DFT results

Cs3F6Nb2O6Sb (space group P2/c, No. 13) was studied in r2SCAN meta-GGA, where its E_form equals -2.84 eV atom⁻¹.

Within r2SCAN, with HSE06's ε∞, BaO6Ru2 (space group P-31m, No. 162) is found to have a highest optical phonon frequency for q → 0 including the nonanalytic term of 694 cm-1 and a Δn(0) of 1.37.

AlNb3O6 (0001) (space group P6_322, No. 182) was studied in r2SCAN meta-GGA, where its E_surf equals 1.53 J m-2.

NaBa3Nd3Si6O20 (space group Ama2) was studied in r2SCAN meta-GGA, where its G-modulus equals 44 GPa and its modulus of elasticity equals 114 GPa.

Within r2SCAN meta-GGA, F6GeHg (space group R-3, No. 148) is found to have a calculated smallest direct gap of 3.53 eV.

Within DD-r2SCANH with spin-orbit coupling, copper indium telluride (space group I-42d, No. 122) is found to have a calculated energy band gap of 0.72 eV. When it is measured, the band gap is 0.95 eV.

BHS (space group R3m, No. 160) was studied in HSE06 hybrid DFT, where its calculated smallest direct gap equals 5.82 eV.

CuFe2KO4 (space group P-6m2, No. 187) was studied in r2SCAN+U, where its max. atomic moment equals 4.01 μ_B, its saturation magnetization equals 0.00 T and its E(lowest non-FM order) − E(FM) equals -4 meV per magnetic atom.

Within r2SCAN meta-GGA, SnGeTe2 (space group P63mc) is found to have a volume per atom of 32.7 Å^3/atom.

Within r2SCAN meta-GGA, CTi2Tl MAX phase (10-10) is found to have an E_surf of 1.80 J m-2.

Within HSE06 hybrid DFT, half-Heusler NiSbY (temperature: 300) is found to have a BTE-predicted c-direction phonon thermal conductivity κ_ph at 300 K in HSE06 of 10.01 W/(m K). Experiment gives NiSbY (F-43m) a thermal conductivity of 2.3 W/(m K) (300 K, lattice part).

GeNb6Sb (space group Pm-3, No. 200) was studied in r2SCAN meta-GGA, where its G-modulus equals 68 GPa and its modulus of elasticity equals 182 GPa.

Within Boltzmann equation in PET-MAD, on a structure that the potential relaxed and DFT didn't, Be2GeN4Si (space group I-42m, No. 121) (temperature: 300) is found to have an average κ_L at 300 K (MLIP, BTE) of 88.21 W/(m K), a lattice thermal conductivity along the most conductive direction at 300 K from the Boltzmann transport equation with a machine-learned potential of 99.33 W/(m K), a Boltzmann-transport lattice thermal conductivity κ_l along the poorest-conducting direction at 300 K from a machine-learned force field of 65.97 W/(m K), a ratio of largest to smallest principal lattice thermal conductivity at 300 K from the phonon Boltzmann equation with a machine-learnt potential of 1.51, an average isotopically pure lattice thermal conductivity at 300 K (BTE, machine-learning potential) of 104.75 W/(m K) and an average phonon broadening relative to mode frequency at 300 K from the BTE with a machine-learning force field of 0.22 %.

Within r2SCAN meta-GGA, Au5Gd3O12 (space group C2/c, No. 15) (remark: the magnetic order is undecided) is found to have a magnetic moment per atom of 0.00 Bohr magnetons per atom.

Within r2SCAN meta-GGA, As2BiCs5Si (100) (space group Pnma, No. 62) is found to have a valence band maximum below the vacuum level of 2.28 eV.

Ga4Te3Se3 (space group P1) was studied in r2SCAN+rVV10, where its E_form equals -0.53 eV atom⁻¹.

Within r2SCAN meta-GGA, Mg3Ta3Au4 (space group P4/mmm) is found to have a G-modulus of 51 GPa and a modulus of elasticity of 134 GPa.

Co2ScSn (space group Fm-3m, No. 225) was studied in r2SCAN meta-GGA, where its E_form equals -0.36 eV atom⁻¹.

Al2MgO10Ti3 (space group P-1, No. 2) was studied in r2SCAN meta-GGA (remark: without LO-TO splitting), where its top zone-centre optical mode equals 806 cm-1.

Within r2SCAN meta-GGA, SrLaZnTl (space group Cmcm) is found to have a bulk modulus B_0 of 30 GPa.

Within r2SCAN meta-GGA, MgSi8C8 (space group R-3m) is found to have a magnetic moment per atom of 0.00 Bohr magnetons per atom.

Within r2SCAN meta-GGA, F2NNb (space group I4cm, No. 108) is found to have a G-modulus of 35 GPa and a modulus of elasticity of 66 GPa.

Within r2SCAN meta-GGA, Ba3Cu8Se6Te2Tl (space group P4/mmm, No. 123) is found to have a volume per atom of 22.6 Å^3/atom.

Within HSE06 hybrid DFT, MgTa2N4 (space group Cmcm) is found to have an E_form of -1.06 eV atom⁻¹.